Simulation summary

- tetragonal Mn4Pd3Ni intermetallic [P4/mmm]: PBEsol energy of formation -0.04 eV per atom
- trigonal Ga5AlPN5 [P3m1]: HSE06 (remark: doubtful: it includes the strain energy of another functional's geometry) energy of formation -0.53 eV per atom
- monoclinic HfTaWMo intermetallic [Pm]: HSE06 (remark: doubtful: it includes the strain energy of another functional's geometry) energy of formation 0.08 eV per atom
- rhombohedral MgZn6Se5Te2 [R3m]: rev-vdW-DF2 (remark: doubtful: it includes the strain energy of another functional's geometry) energy of formation -0.64 eV per atom
- tetragonal Ti2Mo2Pt intermetallic [I4/mmm]: LDA (remark: doubtful: it includes the strain energy of another functional's geometry) energy of formation -0.52 eV per atom
- triclinic Hg3Sb2Cl2 [P-1]: r²SCAN+D3(BJ) energy of formation -0.36 eV per atom
- monoclinic Al4GeO8 [C2/m]: MACE-MPA-0 (machine-learned potential) energy of formation -2.86 eV per atom
- Li2TeBr6 [P-31m]: MACE-MPA-0+D3(BJ) (machine-learned potential) energy of formation -1.21 eV per atom
- monoclinic TlGaSSe [C2/m]: rVV10 energy of formation -0.33 eV per atom
- cubic Hg3PbS4 (mercury lead sulfide) [P-43m]: TPSS energy of formation -0.15 eV per atom
- MgZrNi2 [Amm2]: r2SCAN energy of formation -0.24 eV per atom
- cubic Ca4Ni intermetallic [Pm-3m]: r2SCAN energy of formation 0.00 eV per atom
- orthorhombic PdSn2 intermetallic [Pnnm]: r2SCAN energy of formation -0.31 eV per atom [experimental value: PdSn2 (I41/acd): formation enthalpy = -150 kJ/mol (at 300 K, by direct drop calorimetry)]
- tetragonal YOF [P4/nmm]: r2SCAN energy of formation -4.21 eV per atom [experimental value: YOF (R-3m): formation enthalpy = -1235 kJ/mol (powder, 298 K, oxide melt drop solution calorimetry)]
- tetragonal WAl intermetallic [P4/nmm]: PET-OMAD-S (machine-learned potential) energy of formation -0.09 eV per atom
- orthorhombic Ga6P5As [Pmm2]: r2SCAN energy of formation -0.51 eV per atom